First-principles data

At the PET-OMat-S (machine-learned potential) level, HfFeIrGa [F-43m] shows a Voigt–Reuss–Hill shear modulus of 87.69 GPa, a Hill-averaged Young's modulus of 228.1 GPa, an elastic modulus C11 of 300.0 GPa, an elastic modulus C12 of 135.7 GPa, an elastic modulus C44 of 91.59 GPa and a ν (Hill average) of 0.300.
According to SevenNet-l3i5 (machine-learned potential), Au4TiCu [Amm2] ((1+1) SL) has a Voigt–Reuss–Hill shear modulus of 15.83 GPa, a Hill-averaged Young's modulus of 45.60 GPa, a max. Γ phonon freq. (computed cell) of 183.7 cm⁻¹, a ν (Hill average) of 0.440, a longitudinal wave velocity of the polycrystalline aggregate of 3.176 km s⁻¹ and a transverse sound velocity vt of the polycrystalline aggregate of 1.037 km s⁻¹.
According to PET-OMat-S (machine-learned potential), Mo2IrCo [I4/mmm] has a Voigt–Reuss–Hill shear modulus of 120.8 GPa, a Hill-averaged Young's modulus of 315.1 GPa, an elastic modulus C11 of 346.8 GPa, an elastic modulus C12 of 239.7 GPa, an elastic modulus C13 of 203.4 GPa and an elastic modulus C33 of 421.6 GPa.
According to PET-OMat-S (machine-learned potential), MgCrN2 [P6_3/mmc] has a Voigt–Reuss–Hill shear modulus of 184.8 GPa, a Hill-averaged Young's modulus of 441.4 GPa, an elastic modulus C11 of 514.8 GPa, an elastic modulus C12 of 168.6 GPa, an elastic modulus C13 of 74.19 GPa and an elastic modulus C33 of 507.7 GPa.
According to MACE-MPA-0 (machine-learned potential), Fe2CoNi2Ir7 [Cmmm] ((1+1) SL) has a Voigt–Reuss–Hill shear modulus of 146.7 GPa, a Hill-averaged Young's modulus of 375.4 GPa, a max. Γ phonon freq. (computed cell) of 217.3 cm⁻¹, a ν (Hill average) of 0.279, a longitudinal wave velocity of the polycrystalline aggregate of 5.319 km s⁻¹ and a transverse sound velocity vt of the polycrystalline aggregate of 2.943 km s⁻¹.
According to PET-OMat-S (machine-learned potential), rock-salt YN [Fm-3m] has a Voigt–Reuss–Hill shear modulus of 118.7 GPa, a Hill-averaged Young's modulus of 283.2 GPa, an elastic modulus C11 of 304.8 GPa, an elastic modulus C12 of 78.02 GPa, an elastic modulus C44 of 122.4 GPa and a ν (Hill average) of 0.193.
According to SevenNet-0 (machine-learned potential), Zr6Ga2CN [C2/m] (1 + 1 superlattice) has a Voigt–Reuss–Hill shear modulus of 36.87 GPa, a Hill-averaged Young's modulus of 100.1 GPa, a max. Γ phonon freq. (computed cell) of 541.5 cm⁻¹, a ν (Hill average) of 0.358, a longitudinal wave velocity of the polycrystalline aggregate of 4.986 km s⁻¹ and a transverse sound velocity vt of the polycrystalline aggregate of 2.344 km s⁻¹.
At the PET-OMAD-S (machine-learned potential) level, BaPdRuSiGe [C222] ((1+1) SL) shows a Voigt–Reuss–Hill shear modulus of 45.39 GPa, a Hill-averaged Young's modulus of 110.9 GPa, a ν (Hill average) of 0.222, a longitudinal wave velocity of the polycrystalline aggregate of 4.181 km s⁻¹, a transverse sound velocity vt of the polycrystalline aggregate of 2.499 km s⁻¹ and a Debye temperature from elastic constants of 301.6 K.
According to MACE-MPA-0 (machine-learned potential), IrPtCu [C2/m] has a Voigt–Reuss–Hill shear modulus of 91.77 GPa, a Hill-averaged Young's modulus of 243.6 GPa, a max. Γ phonon freq. (computed cell) of 205.2 cm⁻¹, a ν (Hill average) of 0.327, a longitudinal wave velocity of the polycrystalline aggregate of 4.498 km s⁻¹ and a transverse sound velocity vt of the polycrystalline aggregate of 2.280 km s⁻¹.
At the PET-OMAD-S (machine-learned potential) level, MgCdTeSe [P4mm] (2 + 2 superlattice) shows a Voigt–Reuss–Hill shear modulus of 28.82 GPa, a Hill-averaged Young's modulus of 73.67 GPa, a ν (Hill average) of 0.278, a longitudinal wave velocity of the polycrystalline aggregate of 3.980 km s⁻¹, a transverse sound velocity vt of the polycrystalline aggregate of 2.206 km s⁻¹ and a Debye temperature from elastic constants of 253.4 K.
According to PET-OMat-S+D3(BJ) (machine-learned potential), KAgBr2 [P4/mmm] ((1+1) SL) has a Voigt–Reuss–Hill shear modulus of 9.94 GPa, a Hill-averaged Young's modulus of 26.40 GPa, a ν (Hill average) of 0.329, a longitudinal wave velocity of the polycrystalline aggregate of 2.959 km s⁻¹, a transverse sound velocity vt of the polycrystalline aggregate of 1.496 km s⁻¹ and a Debye temperature from elastic constants of 163.1 K.
According to PET-OMat-S (machine-learned potential), AgInTe2 [Pmn2_1] has a Voigt–Reuss–Hill shear modulus of 10.82 GPa, a Hill-averaged Young's modulus of 29.31 GPa, a max. Γ phonon freq. (computed cell) of 174.8 cm⁻¹, a ν (Hill average) of 0.354, a longitudinal wave velocity of the polycrystalline aggregate of 2.926 km s⁻¹ and a transverse sound velocity vt of the polycrystalline aggregate of 1.390 km s⁻¹. As measured, AgInTe2 (I-42d) has a longitudinal speed of sound of 3.12 km/s (at room temperature, by ultrasonic pulse-echo, on a polycrystal) and a transverse speed of sound of 1.504 km/s (polycrystal, 295 K, ultrasonic pulse-echo).
At the PET-OMat-S (machine-learned potential) level, Ir2Co3 [I4/mmm] shows a Voigt–Reuss–Hill shear modulus of 127.9 GPa, a Hill-averaged Young's modulus of 315.0 GPa, an elastic modulus C11 of 389.5 GPa, an elastic modulus C12 of 54.69 GPa, an elastic modulus C13 of 147.3 GPa and an elastic modulus C33 of 282.0 GPa.
According to SevenNet-0+D3(BJ) (machine-learned potential), NbSeSH [P3m1] ((3+3) SL) has a Voigt–Reuss–Hill shear modulus of 20.11 GPa, a Hill-averaged Young's modulus of 55.41 GPa and a ν (Hill average) of 0.377.
At the PET-MAD-S 1.6 (machine-learned potential) level, Mo2SiGe3 [Amm2] shows a Voigt–Reuss–Hill shear modulus of 153.2 GPa, a Hill-averaged Young's modulus of 351.7 GPa, a max. Γ phonon freq. (computed cell) of 319.6 cm⁻¹, a ν (Hill average) of 0.148, a longitudinal wave velocity of the polycrystalline aggregate of 6.676 km s⁻¹ and a transverse sound velocity vt of the polycrystalline aggregate of 4.291 km s⁻¹.
According to EAM (force field), MoW [P4/mmm] ((3+3) SL) has a Voigt–Reuss–Hill shear modulus of 138.9 GPa, a Hill-averaged Young's modulus of 359.3 GPa, a ν (Hill average) of 0.293, a longitudinal wave velocity of the polycrystalline aggregate of 5.679 km s⁻¹, a transverse sound velocity vt of the polycrystalline aggregate of 3.073 km s⁻¹ and a Debye temperature from elastic constants of 407.0 K.